DFT results

* BiAlO4 (#65): r2SCAN V/N 11.2 Å^3/atom
* ZnCa2NSb (#123): optB86b-vdW V/N 19.9 Å^3/atom
* cobalt (#166): PBEsol V/N 10.4 Å^3/atom; vs lab value: Co (Fm-3m): volume 11.17 Å³/atom (diffraction)
* AuCuAg2Sb2 (#115): PBEsol V/N 19.4 Å^3/atom
* TeO3 (R-3c), -0.8% biaxial strain in the (10-10) plane: PBEsol V/N 11.5 Å^3/atom; vs lab value: unstrained TeO3 (R-3c): volume 11.27 Å³/atom (diffraction)
* CdPb2Se2Te (#156): BEEF-vdW V/N 30.4 Å^3/atom
* 1T-hafnium diselenide, -1% axial strain in the [0001] direction: r2SCAN+D3(BJ) V/N 24.9 Å^3/atom
* PdTlRbF3Br (#6), +1% (001) biaxial strain: PET-OMat-S (machine-learned potential) V/N 24.5 Å^3/atom